PBEsol run on cubic strontium titanium platinum oxide (Sr₂TiPtO₆) (space group Fm-3m, no. 225) finished: average volume per atom = 12.0 Å^3/atom
Stillinger-Weber (force field) run on monoclinic ordered Zn₀.₂Cd₀.₂Hg₀.₆S₀.₄Te₀.₆ (space group Pm, no. 6), +1% biaxial strain parallel to (001) finished: average volume per atom = 29.0 Å^3/atom
r²SCAN run on monoclinic barium strontium cadmium oxide (BaSr₂Cd₃O₆) (space group C2, no. 5) finished: average volume per atom = 18.2 Å^3/atom
PBEsol run on orthorhombic Mn-Fe-Pd-Ni compound MnFe₃Pd₃Ni (space group Pmm2, no. 25), under 8 GPa pressure finished: average volume per atom = 12.3 Å^3/atom
mBEEF run on orthorhombic potassium magnesium cadmium phosphide (KMg₃CdP₃) (space group Pmm2, no. 25) finished: average volume per atom = 23.9 Å^3/atom
PET-OMat-S (machine-learned potential) run on PtNi7 (space group Cmmm), +2.4% biaxial strain in the (001) plane finished: average volume per atom = 11.6 Å^3/atom
r²SCAN+D3(BJ) run on triclinic C₁₂H₈Br₂AuN₄ (space group P-1, no. 2) finished: average volume per atom = 12.5 Å^3/atom
HSE06 run on SrAg2Hg6 (space group Immm) finished: average volume per atom = 25.8 Å^3/atom
r²SCAN run on rhombohedral Mg-Au-Sn compound Mg₄Au₃Sn (space group R-3m, no. 166) finished: average volume per atom = 18.7 Å^3/atom
HSE06 run on cubic strontium aluminum niobium oxide (Sr₂AlNbO₆) (space group Fm-3m, no. 225), uniaxially strained by +1.2% along [111] finished: average volume per atom = 11.8 Å^3/atom
PET-MAD-S 1.6+D3(BJ) (machine-learned potential) run on tetragonal Cl (space group I4/m, no. 87) finished: average volume per atom = 29.6 Å^3/atom; vs experiment: Cl (Cmce): volume = 28.86 Å³/atom (113 K, diffraction)
PBEsol run on tetragonal Pd-Co-Pt-Ni compound Pd₂Co₃Pt₂Ni (space group I-4m2, no. 119), +1.5% biaxial strain parallel to (100) finished: average volume per atom = 13.0 Å^3/atom
vdW-DF2 run on PtSbS (space group P213) finished: average volume per atom = 23.5 Å^3/atom
PBEsol run on KNbO3 (space group P4mm) finished: average volume per atom = 12.8 Å^3/atom; vs experiment: volume = 12.98 Å³/atom (diffraction)
PET-OMat-S (machine-learned potential) run on monoclinic rubidium lanthanum bismuth selenide (Rb₂LaBiSe₄) (space group P2/m, no. 10), under 1 GPa pressure finished: average volume per atom = 32.9 Å^3/atom
r²SCAN+rVV10 run on tetragonal Ti-Ru-Al compound Ti₃Ru₂Al (space group P4/mmm, no. 123) finished: average volume per atom = 14.8 Å^3/atom
r²SCAN run on ramsdellite-type TiO₂, uniaxially strained by +2.4% along [001] finished: average volume per atom = 11.5 Å^3/atom; vs experiment: unstrained TiO2 (Pnma): volume = 11.43 Å³/atom (diffraction)
SevenNet-l3i5 (machine-learned potential) run on CoNiPd2 (space group P-6m2) finished: average volume per atom = 13.4 Å^3/atom
r²SCAN+rVV10 run on C12H11Cl3CoN6 (space group P-1), at 3 GPa finished: average volume per atom = 10.0 Å^3/atom; vs experiment: C12H11Cl3CoN6 (P-1) at ambient pressure: volume = 11.87 Å³/atom (100 K, diffraction)
r²SCAN+D3(BJ) run on triclinic PdTe₂Br₆ (space group P-1, no. 2) finished: average volume per atom = 33.3 Å^3/atom
LAK run on hexagonal tantalum gold mercury carbide (Ta₄AuHgC₂) (space group P-6m2, no. 187) finished: average volume per atom = 15.6 Å^3/atom
SevenNet-l3i5 (machine-learned potential) run on tetragonal platinum nickel germanide (Pt₂Ni₉Ge) (space group P4/mmm, no. 123) finished: average volume per atom = 11.8 Å^3/atom
r²SCAN run on monoclinic Nb-Au-Ni compound NbAu₃Ni (space group C2/c, no. 15) finished: average volume per atom = 16.1 Å^3/atom
LDA run on bcc Fe finished: average volume per atom = 10.5 Å^3/atom; vs experiment: volume = 11.64 Å³/atom (10 K, diffraction)